{"formula": "LaTaO4", "sg": "Cmc21", "case": "-1.2% biaxial strain in the (010) plane", "xc": "r²SCAN", "remark": "without LO-TO splitting", "maximum zone-center phonon frequency (no LO-TO splitting) [1/cm]": 835, "measured": "unstrained LaTaO4 (P21/c): highest zone-centre phonon 832 cm⁻¹ (polycrystal, 97.5% dense, infrared reflectivity fit)"}
{"formula": "AgI2Tl", "sg": "I4/mcm, #140", "case": "2 GPa", "xc": "GGA-PBEsol", "remark": "without LO-TO splitting", "maximum zone-center phonon frequency (no LO-TO splitting) [1/cm]": 147}
{"formula": "CoPdGe4", "sg": "R-3m", "xc": "GGA-PBEsol", "remark": "without LO-TO splitting", "maximum zone-center phonon frequency (no LO-TO splitting) [1/cm]": 247}
{"formula": "H4S3SeSr2", "sg": "Cm, #8", "case": "uniaxial strain ∥ [001]: -3%", "xc": "HSE06+D3(BJ)", "remark": "without LO-TO splitting", "maximum zone-center phonon frequency (no LO-TO splitting) [1/cm]": 2716}
{"formula": "Hg2SSe3Zn2", "sg": "R3m, #160", "xc": "optPBE-vdW", "remark": "without LO-TO splitting", "maximum zone-center phonon frequency (no LO-TO splitting) [1/cm]": 254}
{"formula": "ordered InP0.75Sb0.25", "sg": "R3m, #160", "xc": "LDA", "remark": "without LO-TO splitting", "maximum zone-center phonon frequency (no LO-TO splitting) [1/cm]": 324}
{"formula": "B2HfPbSe6", "sg": "R-3, #148", "xc": "MACE-MPA-0 (machine-learned potential)", "remark": "without LO-TO splitting", "maximum zone-center phonon frequency (no LO-TO splitting) [1/cm]": 560}
{"formula": "Cu2NaTe2Tl", "sg": "P-3m1, #164", "xc": "GGA-PBEsol", "remark": "without LO-TO splitting", "maximum zone-center phonon frequency (no LO-TO splitting) [1/cm]": 197}
{"formula": "VRu2", "sg": "Immm", "xc": "r²SCAN", "remark": "without LO-TO splitting", "maximum zone-center phonon frequency (no LO-TO splitting) [1/cm]": 237}
{"formula": "GaPd2Sc", "sg": "P4/mmm, #123", "xc": "HSE12", "remark": "without LO-TO splitting", "maximum zone-center phonon frequency (no LO-TO splitting) [1/cm]": 269}
{"formula": "BiCa2OSbSr2", "sg": "I4mm, #107", "case": "uniaxial strain ∥ [001]: -1%", "xc": "r²SCAN", "remark": "without LO-TO splitting", "maximum zone-center phonon frequency (no LO-TO splitting) [1/cm]": 300}
{"formula": "PtV", "sg": "P4/mmm, #123", "case": "biaxially strained by +2% in the (001) plane", "xc": "WC", "remark": "without LO-TO splitting", "maximum zone-center phonon frequency (no LO-TO splitting) [1/cm]": 214}